We ran PBEsol on HSE06 bands+SOC on diamond-cubic germanium ((001) plane strained biaxially by -0.75%) and found that its electron mobility (directional average, 300 K) is 3384 cm² V⁻¹ s⁻¹, its electron mobility μn (avg. in strained plane, T = 300 K) is 3348 cm² V⁻¹ s⁻¹, its electron drift mobility at 300 K, perpendicular to the strain plane is 3455 cm² V⁻¹ s⁻¹, its isotropically averaged hole mobility (T = 300 K) is 4331 cm² V⁻¹ s⁻¹ and its average μh in the strain plane at 300 K is 5058 cm² V⁻¹ s⁻¹. Experimentally, unstrained Ge (diamond cubic, Fd-3m) has an electron mobility of 0.39 m²/(V s) (298 K) and a hole mobility of 0.19 m²/(V s) (298 K).
When zinc-blende ZnSe (F-43m) (+1% uniaxial strain along [001]) is calculated with PET-OMat-S (machine-learned potential), the average lattice thermal conductivity at 300 K is 15.28 W/m-K, the κ_lat ⊥ c at 300 K is 15.04 W/m-K, the lattice thermal conductivity κL along c at 300 K is 15.76 W/m-K and the direction-averaged lattice contribution to the thermal conductivity at 300 K with every element isotopically pure is 16.09 W/m-K. When unstrained ZnSe (F-43m) is measured, the thermal conductivity is 18 W/(m K) (polycrystal, CVD) and the thermal conductivity is 18 W/(m K) (300 K, CVD material).
When rock salt sodium chloride is calculated with PBE, the electron effective mass is 0.40 m_0.
We ran PET-OMAD-S (machine-learned potential) on tetragonal InAlSb2 (indium aluminum antimonide) (P-4m2, tetragonal) ((001) plane strained biaxially by -1.5%) and found that its strain energy per atom is 2.763 meV atom⁻¹ and its average in-plane stress (tensile positive) is -0.929 GPa.
We ran r2SCAN on rhombohedral dibarium nitride (R-3m, rhombohedral) (shear strain of +6.75% between the [11-20] and [0001] directions) and found that its electronic density of states near the Fermi level (within about 0.2 eV) is 0.568 states/eV per atom, its average Fermi velocity is 2.971 10⁵ m/s, its Drude plasma energy ħω_p averaged over directions is 2.180 eV and its mean ρ0 × λ over crystal directions is 33.95 10⁻¹⁶ Ω m².
When tetragonal SnMoSe4 (tin molybdenum selenide) (I-4, tetragonal) is calculated with PBEsol, the lowest ω_opt(Γ) (< 0 if imaginary) is 16.97 cm^-1.
We ran PET-OMAD-S (machine-learned potential) on ZrTaGe2 (R-3m) and found that its elastic stiffness c44 is 102.6 GPa, its polycrystalline Poisson's ratio ν (Hill average) is 0.318, its polycrystalline longitudinal elastic wave velocity vl is 4.783 km/s, its transverse elastic wave velocity in the polycrystal is 2.472 km/s and its ΘD (elastic) is 311.2 K.
We ran MS2 on IrS2 (P42/mnm) and found that its electronic density of states near the Fermi level (within about 0.2 eV) is 0.850 states/eV per atom.
When tetragonal ZrVC2 (zirconium vanadium carbide) (P4/mmm, tetragonal) is calculated with PET-OMAD-S (machine-learned potential), the elastic stiffness c44 is 131.8 GPa, the polycrystalline Poisson's ratio ν (Hill average) is 0.240, the polycrystalline longitudinal elastic wave velocity vl is 8.534 km/s, the transverse elastic wave velocity in the polycrystal is 4.989 km/s and the ΘD (elastic) is 744.5 K.
When A15 trivanadium silicide is calculated with PBEsol, the density is 5.971 g/cm3, the mean distance to the closest neighbouring atom is 2.394 Å, the a-axis lattice constant is 4.651 Å and the avg. NN distance at the Si site (12 neighbors) is 2.600 Å. Measurements on it find a density of 5.7 g/cm³ (298 K) and a = 4.712 Å.
We ran PBE on wurtzite magnesium oxide (P6_3mc, hexagonal) (cell parameters taken from ZnO) and found that its calculated smallest direct gap is 3.737 eV. Experimentally, unstrained MgO (Fm-3m) has a band gap of 7.8 eV.
When tetragonal CsBr2F (P4/mmm, tetragonal) (ε_biax = +3% in the (001) plane, all other strains zero) is calculated with AM05, the strain energy per atom is 5.044 meV atom⁻¹ and the average in-plane stress (tensile positive) is 0.727 GPa.
We ran PBEsol+D3(BJ) on trigonal Al3NP2 (P3m1, trigonal) ((11-20) plane strained biaxially by +0.8%) and found that its calculated bandgap is 0.00 eV.
We ran PBEsol on GaAlP2 (R3m) (on the lattice of InAlP2) (remark: without LO-TO splitting) and found that its highest optical phonon frequency at Γ is 377 cm^-1.
We ran PBE on hcp cadmium and found that its electronic density of states near the Fermi level (within about 0.2 eV) is 0.319 states/eV per atom and its average Fermi velocity is 11.41 10⁵ m/s.
We ran PBE on zinc blende SiGe (ε_biax = -2.4% in the (001) plane, all other strains zero) (remark: without LO-TO splitting) and found that its highest optical phonon frequency at Γ is 420 cm^-1. Experimentally, Si0.5Ge0.5 (diamond-type random alloy, Fd-3m) has a highest zone-centre phonon of 490 cm⁻¹ (film, 300 K, Raman scattering).
When A15 Ti3Hg (Pm-3n, cubic) is calculated with PBEsol, the formation energy is -0.20 eV per atom.
When perovskite potassium magnesium fluoride is calculated with PBEsol, the lowest ω_opt(Γ) (< 0 if imaginary) is 143.2 cm^-1, the average lattice thermal conductivity at 300 K is 6.033 W/m-K and the direction-averaged lattice contribution to the thermal conductivity at 300 K with every element isotopically pure is 6.082 W/m-K. Experimentally, it has a thermal conductivity of 10 W/(m K) (295 K).
We ran LDA (VWN) on LaTe (P63/mmc) (remark: doubtful) and found that its average Fermi velocity is 3.652 10⁵ m/s.
We ran GW (G0W0@PBE) on antifluorite potassium telluride (under uniaxial strain of +2% in the [001] direction) and found that its calculated bandgap is 3.57 eV.
When ScAuSi (F-43m) is calculated with PET-OMAD-S (machine-learned potential) (remark: without LO-TO splitting), the highest optical phonon frequency at Γ is 269 cm^-1.
We ran SCC-DFTB (tight binding) on cubic carbon (Fd-3m, cubic) ((001) plane strained biaxially by +0.8%) and found that its electron effective mass is 0.38 m_0. In the lab, unstrained C (diamond, Fd-3m) shows an electron mass of 0.386 m_e (single crystal, conductivity, time-resolved cyclotron resonance).
When rhombohedral potassium nitrate (R3m, rhombohedral) (at 4 gigapascals) is calculated with HSE06@PBE, the calculated bandgap is 5.14 eV.
When nickeline (nickel arsenide) (P6_3/mmc, hexagonal) (at 10 gigapascals) is calculated with PBEsol, the lowest ω_opt(Γ) (< 0 if imaginary) is 136.7 cm^-1.